DFT results

rock-salt barium sulphide / revPBE (remark: of the electrons alone, at long wavelengths) / refractive index 2.14 / birefringence 0.000; vs experiment: refractive index = 2.155 (B1, rock salt, at 589 nm)
C15 NbCr₂ in Fd-3m, cubic / BLYP / net moment 0.00 μB/atom
NdScO3 in Pnma / B3LYP / isotropic shear modulus 86.3 GPa / isotropic Young's modulus 220 GPa / isotropic Poisson's ratio 0.277 / elastic constant C11 284 GPa / elastic constant C12 112 GPa / elastic constant C13 118 GPa
BiTeI in P3m1 / RPBE (remark: it relaxed far from the starting structure) / lattice constant a 4.495 Å / lattice constant c 9.005 Å; vs experiment: a = 4.31, c = 6.83 Å (CdI2 type (C6))
alpha-BiBO / rev-vdW-DF2 / calculated least direct gap 4.14 eV
CsCeCdSe3 in Cmcm / B3LYP / volume 36.5 Å³/atom; vs experiment: volume = 32.91 Å³/atom (153 K, diffraction)
PrRu₄P₁₂ in Im-3, cubic / HSEsol / energy of formation -0.88 eV/atom
chalcopyrite zinc tin arsenide in I-42d, tetragonal / rev-vdW-DF2 / volume 25.8 Å³/atom; vs experiment: volume = 25.04 Å³/atom (diffraction)
Li2MoO4 in R-3 / r2SCAN0 / Debye temperature 355 K
kagome CsTi₃Bi₅ / revTPSS / elastic constant C33 18.1 GPa / elastic constant C44 11.1 GPa / elastic constant C66 27.3 GPa
tetragonal TlInSe2 in I4/mcm / LDA / energy of formation -0.47 eV/atom
ferroelectric strontium bismuth niobate / PBE (remark: without LO-TO splitting) / top optical phonon 843 cm-1
C15 CaAl₂ / vdW-DF-cx / lattice constant a 7.954 Å; vs experiment: a = 8.04 Å (C15 (Cu2Mg type), diffraction)
KBOC in R3m, rhombohedral / r²SCAN / lattice constant a 10.082 Å / lattice constant c 8.879 Å; vs experiment: a = 10.075, c = 8.864 Å (296 K, diffraction)
KAg₂PS₄ in I-42m, tetragonal, on the r2SCAN structure / G0W0 from r2SCAN / calculated least direct gap 3.23 eV
cubic aluminium phosphide, on the r2SCAN structure / PBEsol-1/2 / calculated least direct gap 4.42 eV; vs experiment: smallest direct gap = 3.6 eV (cubic, 4.2 K, at Γ point)
matlockite-type barium fluoride chloride in P4/nmm, tetragonal / r2SCAN+D3 / isotropic shear modulus 21.6 GPa / isotropic Young's modulus 56.5 GPa / isotropic Poisson's ratio 0.307 / elastic constant C11 79.5 GPa / elastic constant C12 27.6 GPa / elastic constant C13 38.8 GPa; vs experiment: C11 = 71.9 GPa (sound velocities), C12 = 28.2 GPa (sound velocities), C13 = 31.9 GPa (sound velocities)
orthorhombic YFeO3 in Pnma, on the r2SCAN+U structure / HSE06 / calculated band gap 3.66 eV; vs experiment: band gap = 2.6 eV (n-type electrode)
Na₂In₂SiS₆ in Cc, monoclinic / PBE+D3 / volume 24.2 Å³/atom; vs experiment: volume = 24.43 Å³/atom (293 K, diffraction)
A15 Nb3Pb in Pm-3n / rev-vdW-DF2 / energy of formation 0.11 eV/atom; vs experiment: formation enthalpy = -41.6 kJ/mol, or -0.1078 eV/atom (high-temperature direct synthesis calorimetry)
bixbyite In2O3 in Ia-3 / BEEF-vdW / bulk modulus 138 GPa; vs experiment: bulk modulus = 178.9 GPa (cubic)
In4Te3 in Pnnm / r2SCAN+rVV10 / lattice constant a 12.838 Å / lattice constant b 15.713 Å / lattice constant c 4.454 Å; vs experiment: a = 12.756, b = 15.63, c = 4.441 Å (diffraction, on the paper's own axes)
V2GeC in P63/mmc / r2SCAN+rVV10 / lattice constant a 2.993 Å / lattice constant c 12.006 Å; vs experiment: a = 2.999, c = 12.242 Å (293 K, powder XRD)
natrotantite (Na₂Ta₄O₁₁) / PBEsol / lattice constant a 6.198 Å / lattice constant c 36.741 Å; vs experiment: a = 6.209, c = 36.609 Å (natrotantite)
ferrous metasilicate orthopyroxene / B3LYP / calculated band gap 3.66 eV
mercury(I) fluoride in I4/mmm, tetragonal / r2SCAN, corrected for spin-orbit coupling / calculated least direct gap 3.00 eV
TbPO4 in I41/amd, on the r2SCAN+D4 structure / r²SCAN / electronic permittivity 3.14
beta-NaFeO2-type lithium indium sulfide / vdW-DF3-opt2 / calculated least direct gap 2.14 eV; vs experiment: band gap = 3.57 eV (orthorhombic)
tricobalt tetraoxide in Fd-3m, cubic / LDA / volume 8.8 Å³/atom; vs experiment: volume = 9.43 Å³/atom (301 K, diffraction)
BiCu₃S₃ in P2₁2₁2₁, orthorhombic / optB88-vdW / volume 19.4 Å³/atom; vs experiment: volume = 19.26 Å³/atom (diffraction)
triclinic copper(II) tungstate / PBE / isotropic shear modulus 41.3 GPa / isotropic Young's modulus 105 GPa / isotropic Poisson's ratio 0.269 / elastic constant C11 140 GPa / elastic constant C12 86.9 GPa / elastic constant C13 81.0 GPa
KAg₂SbS₄ in I-42m, tetragonal, on the r2SCAN+rVV10 structure / r2SCAN+rVV10 with independent particles and HSE06's gap, where absorption reaches 1 per μm (remark: by direct transitions alone, 1.20 eV above the indirect gap) / calculated optical gap 2.48 eV